Computed values

Compound & Space group & System & Method & Remark & Calculated electronic band gap [eV] & lab value \\
\hline
CNVW & P3m1, #156 & uniaxial [1-100] strain of +1.6%, laterally clamped & DFT (r2SCAN) & - & 0.0 & - \\
As4BIn3 & Amm2, #38 & - & TASK & - & 0.0 & - \\
SSb2Te2 & Imm2, #44 & in the In2STe2 lattice & DFT-PBEsol & - & 0.0 & - \\
vanadium(II) selenide & P63/mmc, #194 & biaxially strained by +1.2% in the (10-10) plane & DFT (r2SCAN) & not the ground state; doubtful: the gap is so narrow that the bands may be crossed or inverted & 0.1 & - \\
C18H16N4O2 & P-1, #2 & at 4 gigapascals & HSE06+D3(BJ) & - & 2.3 & - \\
Sb4Ti & Ibam, #72 & - & BEEF-vdW & - & 0.0 & - \\
tellurium & R-3, #148 & at 1 gigapascals & sX-LDA & - & 0.8 & Te (P3221) at ambient pressure: band gap 0.33 eV (single crystal, 10 K, absorption edge fitted with exciton theory) \\
titanium(IV) telluride & P63/mmc, #194 & - & HSE03 & - & 0.0 & TiTe2 (P-3m1): band gap 0 eV (metallic, no gap) \\
Co3GaMn2S8 & R-3m, #166 & - & DFT (r2SCAN) & not the ground state & 0.4 & - \\
Zr2Ni3Si4 & P-3m1 & - & hybrid DFT (HSE06) & - & 0.0 & - \\
O6PdPtSe2 & P-1, #2 & uniaxial [001] strain of -3%, laterally clamped & B1WC & - & 2.3 & - \\
Ga2Nb3 & P4/mbm, #127 & - & hybrid DFT (HSE06) & - & 0.0 & - \\
sodium metathioantimonite & C2/m, #12 & biaxially strained by -1.5% in the (001) plane & DFT (LDA) & - & 0.3 & NaSbS2 (C2/c): optical gap 1.73 eV (at room temperature, by diffuse reflectance, on a powder) \\
fluorite-type plumbic oxide & - & - & HSE12 & - & 0.0 & PbO2 (β, P42/mnm): optical gap 1.7 eV \\
HgSe3Sn3Te & Amm2, #38 & in the PbSn3TeSe3 lattice & hybrid DFT (HSE06) & - & 0.0 & - \\
H6RhZn & R-3, #148 & - & DFT (r2SCAN) & - & 0.0 & - \\
HfSSe & P63mc, #186 & uniaxially strained by +1.5% along [1-100] & DD-RSH-CAM & - & 1.5 & - \\
Br3InK & R3, #146 & - & evGW0@r2SCAN & - & 3.6 & - \\
Pb2HgO2Cl2 & C2/m & +1.2% biaxial strain in the (010) plane & hybrid DFT (HSE06) & - & 3.3 & - \\
C3Ge2Si2Sn & P1, #1 & biaxially strained by -1.2% in the (001) plane & r2SCAN0 & - & 1.4 & - \\
Al2GaInN4 & C2/m, #12 & - & hybrid DFT (HSE06) & - & 3.4 & - \\
In2NiPd & Pmm2, #25 & - & DFT (r2SCAN) & - & 0.0 & - \\
C8H4N2 & P21/c & at 1.5 GPa & DD-RSH-CAM & - & 5.5 & - \\
As3CdCsO6 & R3, #146 & - & GW (G0W0@PBE) & - & 4.2 & - \\